Simulation summary

Compound  Symmetry  Case  Functional  Remark  Result  measured
Al2NiRu  P4/mmm, no. 123  -  DFT-PBEsol  -  elastic stiffness c13 126.0 GPa; elastic stiffness c33 335.6 GPa; elastic stiffness c44 116.0 GPa  -
ordered Sr0.5Ca0.5O  P-6m2, no. 187  -  DFT-PBE  -  elastic stiffness c13 21.44 GPa; elastic stiffness c33 252.4 GPa; elastic stiffness c44 27.48 GPa  -
AsPSeTe2  R3m, no. 160  -  DFT (LDA)  -  elastic stiffness c13 24.80 GPa; elastic stiffness c33 46.67 GPa; elastic stiffness c44 21.18 GPa; Poisson's ratio ν_H in the Hill approximation 0.239; polycrystalline longitudinal elastic wave velocity v_l 3.696 km s⁻¹; speed of sound (shear waves, polycrystal) 2.165 km s⁻¹  -
NbSSe  R3m, no. 160  on the lattice of MoSSe  optB88-vdW  -  elastic stiffness c13 17.54 GPa; elastic stiffness c33 59.90 GPa; elastic stiffness c44 6.23 GPa; Poisson's ratio ν_H in the Hill approximation 0.321  -
InP2Ti  P4/mmm, no. 123  -  rVV10  -  elastic stiffness c13 44.11 GPa; elastic stiffness c33 146.8 GPa; elastic stiffness c44 30.77 GPa; Poisson's ratio ν_H in the Hill approximation 0.274; polycrystalline longitudinal elastic wave velocity v_l 5.659 km s⁻¹; speed of sound (shear waves, polycrystal) 3.158 km s⁻¹  -
WZ aluminum arsenide  -  -  DFT (r2SCAN)  -  elastic stiffness c13 35.08 GPa; elastic stiffness c33 161.9 GPa; elastic stiffness c44 36.06 GPa; Poisson's ratio ν_H in the Hill approximation 0.258; empirical Vickers hardness estimate 6.645 GPa; polycrystalline longitudinal elastic wave velocity v_l 6.042 km s⁻¹  AlAs (F-43m): Poisson's ratio = 0.27, longitudinal speed of sound = 5.7 km/s (approximate, derived from GaAs/AlAs superlattice line frequencies with elastic model, along growth axis, Raman folded acoustic phonons); AlAs (sphalerite, F-43m): microindentation hardness = 5 GPa (50 g load)
hcp magnesium  -  -  DFT-PBE  -  elastic stiffness c13 22.86 GPa; elastic stiffness c33 68.26 GPa; elastic stiffness c44 19.10 GPa; Poisson's ratio ν_H in the Hill approximation 0.284; polycrystalline longitudinal elastic wave velocity v_l 5.907 km s⁻¹; speed of sound (shear waves, polycrystal) 3.246 km s⁻¹  C13 = 21.4 GPa (single crystal), C33 = 61.55 GPa (hexagonal, single crystal, 298 K), C44 = 16.3 GPa (hexagonal, single crystal, 298 K, adiabatic), Poisson's ratio = 0.291, longitudinal speed of sound = 5823 m/s, or 5.823 km/s (293 K), transverse speed of sound = 3050 m/s (mean value)
ordered Ta0.5Nb0.5C  R-3m, no. 166  -  DFT-PBEsol  -  elastic stiffness c13 213.6 GPa; elastic stiffness c33 565.3 GPa; elastic stiffness c44 265.3 GPa; Poisson's ratio ν_H in the Hill approximation 0.228; polycrystalline longitudinal elastic wave velocity v_l 7.460 km s⁻¹; speed of sound (shear waves, polycrystal) 4.431 km s⁻¹  -
Sc2LuAlO6  R3  -  DFT-PBE  -  elastic stiffness c13 108.6 GPa; elastic stiffness c33 254.8 GPa; elastic stiffness c44 83.15 GPa; Poisson's ratio ν_H in the Hill approximation 0.300; polycrystalline longitudinal elastic wave velocity v_l 7.155 km s⁻¹; speed of sound (shear waves, polycrystal) 3.822 km s⁻¹  -
Al4As2PSb  R3m, no. 160  -  DFT-PBEsol  -  elastic stiffness c13 37.00 GPa; elastic stiffness c33 136.5 GPa; elastic stiffness c44 31.99 GPa; Poisson's ratio ν_H in the Hill approximation 0.272; empirical Vickers hardness estimate 5.593 GPa; polycrystalline longitudinal elastic wave velocity v_l 5.746 km s⁻¹  -
Al3AsP2  P3m1, no. 156  -  DFT-PBEsol  -  elastic stiffness c13 41.67 GPa; elastic stiffness c33 154.8 GPa; elastic stiffness c44 38.06 GPa; Poisson's ratio ν_H in the Hill approximation 0.269; empirical Vickers hardness estimate 6.532 GPa; polycrystalline longitudinal elastic wave velocity v_l 6.996 km s⁻¹  -
Au2ScGaSe4  P-3m1  -  r2SCAN+D3(BJ)  -  elastic stiffness c13 47.53 GPa; elastic stiffness c33 256.7 GPa; elastic stiffness c44 3.28 GPa; Poisson's ratio ν_H in the Hill approximation 0.389; polycrystalline longitudinal elastic wave velocity v_l 3.444 km s⁻¹; speed of sound (shear waves, polycrystal) 1.467 km s⁻¹  -
ordered InSe0.5S0.5  P6_3mc, no. 186  -  PBEsol+D3  -  elastic stiffness c13 20.17 GPa; elastic stiffness c33 58.30 GPa; elastic stiffness c44 13.10 GPa; Poisson's ratio ν_H in the Hill approximation 0.290  -
Al3As2P  P3m1, no. 156  -  PBE+D3(BJ)  -  elastic stiffness c13 40.90 GPa; elastic stiffness c33 152.3 GPa; elastic stiffness c44 37.24 GPa  -
Zr3Ge3N8  R-3m  -  DFT-PBEsol  -  elastic stiffness c13 135.4 GPa; elastic stiffness c33 371.7 GPa; elastic stiffness c44 63.11 GPa; Poisson's ratio ν_H in the Hill approximation 0.336; polycrystalline longitudinal elastic wave velocity v_l 7.117 km s⁻¹; speed of sound (shear waves, polycrystal) 3.540 km s⁻¹  -
O6Pb2TiZr  P4/mmm, no. 123  -  DFT-PBE  -  elastic stiffness c13 100.9 GPa; elastic stiffness c33 281.3 GPa; elastic stiffness c44 76.98 GPa  -
Ag2PbPI  P3m1  -  rev-vdW-DF2  -  elastic stiffness c13 29.23 GPa; elastic stiffness c33 56.94 GPa; elastic stiffness c44 15.70 GPa; Poisson's ratio ν_H in the Hill approximation 0.332; polycrystalline longitudinal elastic wave velocity v_l 2.919 km s⁻¹; speed of sound (shear waves, polycrystal) 1.463 km s⁻¹  -
hcp Ru  P63/mmc  -  DFT-PBEsol  -  elastic stiffness c13 192.1 GPa; elastic stiffness c33 708.1 GPa; elastic stiffness c44 206.5 GPa; Poisson's ratio ν_H in the Hill approximation 0.244; polycrystalline longitudinal elastic wave velocity v_l 7.124 km s⁻¹; speed of sound (shear waves, polycrystal) 4.148 km s⁻¹  C13 = 168 GPa, C33 = 624 GPa, C44 = 181 GPa (hcp, 300 K), Poisson's ratio = 0.25 (hcp), longitudinal speed of sound = 6728 m/s, or 6.728 km/s (polycrystal, 293 K), transverse speed of sound = 3740 m/s (hcp)
L10 AuNi  -  -  DFT-PBE  -  elastic stiffness c13 158.7 GPa; elastic stiffness c33 160.7 GPa; elastic stiffness c44 92.22 GPa; largest on-site spin moment 0.372 μ_B; Drude ħω_p (rms average over x, y and z) 5.609 eV; ħω_p,ab 5.525 eV  -
ordered W0.25Mo0.75S2  P-6m2, no. 187  -  r2SCAN+rVV10  -  elastic stiffness c13 10.24 GPa; elastic stiffness c33 48.59 GPa; elastic stiffness c44 15.67 GPa; Poisson's ratio ν_H in the Hill approximation 0.218  -
In3P2Sb  P3m1, no. 156  -  PBE+D3(BJ)  doubtful  elastic stiffness c13 31.71 GPa; elastic stiffness c33 106.3 GPa; elastic stiffness c44 22.36 GPa  -
CdHgS4Zn2  P3m1, no. 156  -  DFT-PBEsol  -  elastic stiffness c13 47.39 GPa; elastic stiffness c33 127.7 GPa; elastic stiffness c44 19.70 GPa; Poisson's ratio ν_H in the Hill approximation 0.348; polycrystalline longitudinal elastic wave velocity v_l 4.263 km s⁻¹; speed of sound (shear waves, polycrystal) 2.057 km s⁻¹  -
CdMgTe4Zn2  P-4m2, no. 115  -  DFT-PBE  -  elastic stiffness c13 31.31 GPa; elastic stiffness c33 54.22 GPa; elastic stiffness c44 21.80 GPa; Poisson's ratio ν_H in the Hill approximation 0.311; polycrystalline longitudinal elastic wave velocity v_l 3.485 km s⁻¹; speed of sound (shear waves, polycrystal) 1.825 km s⁻¹  -
BiLi2NbO6  R-3, no. 148  -  DFT-PBEsol  -  elastic stiffness c13 93.39 GPa; elastic stiffness c33 206.9 GPa; elastic stiffness c44 90.19 GPa; Poisson's ratio ν_H in the Hill approximation 0.248; polycrystalline longitudinal elastic wave velocity v_l 6.150 km s⁻¹; speed of sound (shear waves, polycrystal) 3.559 km s⁻¹  -
NiSn2Zn  P-3m1, no. 164  -  DFT (r2SCAN)  -  elastic stiffness c13 49.66 GPa; elastic stiffness c33 155.9 GPa; elastic stiffness c44 44.23 GPa; Poisson's ratio ν_H in the Hill approximation 0.298; polycrystalline longitudinal elastic wave velocity v_l 4.181 km s⁻¹; speed of sound (shear waves, polycrystal) 2.244 km s⁻¹  -
LiNbO3-type magnesium metasilicate  -  -  DFT (r2SCAN)  -  elastic stiffness c13 118.3 GPa; elastic stiffness c33 409.5 GPa; elastic stiffness c44 145.2 GPa; Poisson's ratio ν_H in the Hill approximation 0.236; polycrystalline longitudinal elastic wave velocity v_l 10.64 km s⁻¹; speed of sound (shear waves, polycrystal) 6.251 km s⁻¹  MgSiO3 (Pbca): Poisson's ratio = 0.215 (295 K, Voigt-Reuss-Hill average of measured elastic constants); MgSiO3 (bridgmanite, Pnma): longitudinal speed of sound = 10.94 km/s; MgSiO3 (perovskite, Pnma): transverse speed of sound = 6.69 km/s (298 K, isotropic average)
BInPSb  R3m, no. 160  -  DFT-PBE  -  elastic stiffness c13 30.64 GPa; elastic stiffness c33 169.6 GPa; elastic stiffness c44 36.02 GPa; Poisson's ratio ν_H in the Hill approximation 0.235; empirical Vickers hardness estimate 6.694 GPa; polycrystalline longitudinal elastic wave velocity v_l 4.971 km s⁻¹  -
BeZnSeTe  P3m1  -  DFT-PBE  -  elastic stiffness c13 26.20 GPa; elastic stiffness c33 127.7 GPa; elastic stiffness c44 26.47 GPa  -
HfN8Si5  R-3m, no. 166  -  GFN1-xTB (tight binding)  -  elastic stiffness c13 130.2 GPa; elastic stiffness c33 430.0 GPa; elastic stiffness c44 143.5 GPa  -
CuIr  P4/mmm, no. 123  -  DFT-PBEsol  -  elastic stiffness c13 227.4 GPa; elastic stiffness c33 266.6 GPa; elastic stiffness c44 117.4 GPa; Drude ħω_p (rms average over x, y and z) 7.515 eV; ħω_p,ab 8.085 eV; c-axis unscreened plasma energy 6.218 eV  -
KMgYN2  P-4m2  -  DFT-PBEsol  -  elastic stiffness c13 7.71 GPa; elastic stiffness c33 54.36 GPa; elastic stiffness c44 2.83 GPa; Poisson's ratio ν_H in the Hill approximation 0.311  -
AgBrClNa  R3m, no. 160  -  RPBE  -  elastic stiffness c13 17.30 GPa; elastic stiffness c33 30.41 GPa; elastic stiffness c44 4.21 GPa  -